Ge<sub>2</sub>Ti<sub>3</sub>Zr(100) (I4mm) (5.6-Å-thick slab) was studied in HSEsol, where its calculated bandgap equals 0.0 eV.
CuPt<sub>4</sub>Sn (C2/m) was studied in HSE06, where its calculated bandgap equals 0.0 eV.
Zr3InC (C2/m) was studied in HSE06, where its calculated bandgap equals 0.0 eV.
Within MS1, the (100) surface of NbPd (C2/m) (13.6 Å film) is found to have a calculated bandgap of 0.0 eV.
A thin (100)-oriented layer of Au<sub>2</sub>Cu<sub>8</sub>Ge (film thickness ~13 Å, plane indexed on the ordered lattice) was studied in r2SCAN, where its calculated bandgap equals 0.0 eV.
Within EV93, a sheet of orthorhombic SiP2 (Pnma) (2 layers) is found to have a calculated bandgap of 1.6 eV. As measured, bulk SiP2 (Pnma) has an optical gap of 2.06 eV (5.5 K, A-exciton photoluminescence).
Within HSEsol, the (110) surface of Mg4RhNi (P4/mmm) (11.0 Å film) is found to have a calculated bandgap of 0.0 eV.
Within HSE06, the (001) surface of ZnO (Pbca) (8.4 Å film) is found to have a calculated bandgap of 2.8 eV. As measured, bulk ZnO (phase not stated) has a band gap of 3.35 eV (bulk, listed as optical band gap).
Within HSE12, the (10-11) surface of hexagonal ZrO (P-62m) (10.4 Å film) is found to have a calculated bandgap of 0.0 eV.
The (11-20) surface of Co3NiCu2 (P-6m2) (6.2 Å film) was studied in HSE06, where its calculated bandgap equals 0.0 eV.
Within PBEsol, BiCa(10-10) (P6<sub>3</sub>/mmc) (4.2-Å-thick slab) is found to have a calculated bandgap of 0.0 eV.
Co (P6/mmm) was studied in HSE06, where its calculated bandgap equals 0.0 eV. In the lab, Co (P63/mmc) shows a band gap of 0 eV (a metal, no gap).
Within HSE06, the (110) surface of HfVAu4 (P4/mmm) (4.9 Å film) is found to have a calculated bandgap of 0.0 eV.
As<sub>2</sub>In<sub>6</sub>N<sub>3</sub>P(10-10) (P31m) (11.5-Å-thick slab) was studied in HSE06, where its calculated bandgap equals 0.3 eV.
Within r2SCAN, Nb<sub>2</sub>O<sub>5</sub> (Pbam) is found to have a calculated bandgap of 3.0 eV. In the lab, Nb2O5 (amorphous) shows a band gap of 3.4 eV.
Au<sub>4</sub>Pd<sub>2</sub>Sr(100) (I4/mmm) (7.0-Å-thick slab) was studied in r2SCAN, where its calculated bandgap equals 0.0 eV.